Calculated properties

Phosphorus substituting for nitrogen (site 3 of 4) in Nb5Ta2N7 (#187) (14.3% P doping) was studied in r²SCAN, where its unit-cell parameter a equals 2.989 Å, its length of lattice vector c equals 20.78 Å, its mean dopant–neighbour distance over the 6 closest atoms equals 2.475 Å and its change in average atomic volume equals 5.947 %.

CdHgZn2S4 (Pm) was studied in r²SCAN, where its unit-cell parameter a equals 6.867 Å, its b lattice parameter equals 3.971 Å and its length of lattice vector c equals 6.978 Å.

Potassium substituting for strontium (next to 1 Br, 2 Cl and 3 P) in ordered Sr2PCl0.5Br0.5 (#10) (1 out of 16) was studied in r²SCAN, where its unit-cell parameter a equals 7.736 Å, its b lattice parameter equals 4.428 Å, its length of lattice vector c equals 7.727 Å, its mean dopant–neighbour distance over the 6 closest atoms equals 3.265 Å and its change in average atomic volume equals 0.451 %.

Tantalum substituting for ruthenium in CsCl-type AlRu (1 out of 16) was studied in r²SCAN, where its unit-cell parameter a equals 2.999 Å, its mean dopant–neighbour distance over the 8 closest atoms equals 2.747 Å and its change in average atomic volume equals 1.638 %.

A 2D slab of InSiTe3 was studied in r²SCAN, where its unit-cell parameter a equals 7.111 Å and its thickness t measured between outermost atomic centres equals 3.782 Å.

SnTlCl3 (#148) was studied in r2SCAN+rVV10, where its unit-cell parameter a equals 8.171 Å and its length of lattice vector c equals 16.22 Å.

RhIn2 (I4/mcm) was studied in r²SCAN, where its unit-cell parameter a equals 6.420 Å and its length of lattice vector c equals 5.916 Å.

GaCuAgTi (#216) was studied in r²SCAN, where its unit-cell parameter a equals 6.205 Å, its volumetric mass density equals 8.036 g/cc, its mean NN distance equals 2.687 Å and its average distance from Ga to its 8 nearest neighbors equals 2.687 Å.

Strontium substituting for potassium (site 2 of 2) in ordered KLi2As0.5Sb0.5 (#25) (1 out of 8) was studied in r²SCAN, where its unit-cell parameter a equals 4.623 Å, its b lattice parameter equals 6.544 Å, its length of lattice vector c equals 6.703 Å, its mean dopant–neighbour distance over the 12 closest atoms equals 3.594 Å and its change in average atomic volume equals -0.392 %.

K2NaInBr4 (P2/m) was studied in HSE06, where its unit-cell parameter a equals 7.955 Å, its b lattice parameter equals 4.615 Å and its length of lattice vector c equals 8.063 Å.

Within r²SCAN, bismuth substituting for zinc in LN-type SnZnO3 (1 out of 8) is found to have a unit-cell parameter a of 5.367 Å, a length of lattice vector c of 14.07 Å, a mean dopant–neighbour distance over the 3 closest atoms of 2.261 Å and a change in average atomic volume of 4.125 %.

Within r²SCAN, titanium substituting for scandium in ScYO3 (#62) (1 out of 8) is found to have a unit-cell parameter a of 5.711 Å, a b lattice parameter of 7.868 Å, a length of lattice vector c of 5.411 Å, a mean dopant–neighbour distance over the 6 closest atoms of 2.060 Å and a change in average atomic volume of -0.752 %.

Within r²SCAN, nitrogen substituting for oxygen in Cu2AgO4 (#15) (1 out of 16) is found to have a unit-cell parameter a of 7.684 Å, a b lattice parameter of 10.04 Å, a length of lattice vector c of 5.455 Å, a mean dopant–neighbour distance over the 3 closest atoms of 1.920 Å and a change in average atomic volume of -0.832 %.

SbInSeTe2 (#160) was studied in r2SCAN+D3(BJ), where its unit-cell parameter a equals 4.185 Å, its length of lattice vector c equals 29.77 Å, its volumetric mass density equals 6.297 g/cc, its mean NN distance equals 2.921 Å and its average interlayer spacing equals 9.925 Å.

Within HSE06, K3BP2 (#15) is found to have a unit-cell parameter a of 9.451 Å, a b lattice parameter of 8.907 Å and a length of lattice vector c of 8.926 Å. Experimentally, K3BP2 (C2/c) has a = 9.362, b = 8.894, c = 9.013 Å (on the paper's own axes).

Within HSE06, bismuth substituting for tellurium (4-fold site) in MgBaTe2O7 (#40) (1 out of 12) is found to have a unit-cell parameter a of 5.578 Å, a b lattice parameter of 15.40 Å, a length of lattice vector c of 7.324 Å, a mean dopant–neighbour distance over the 4 closest atoms of 2.098 Å and a change in average atomic volume of 0.590 %.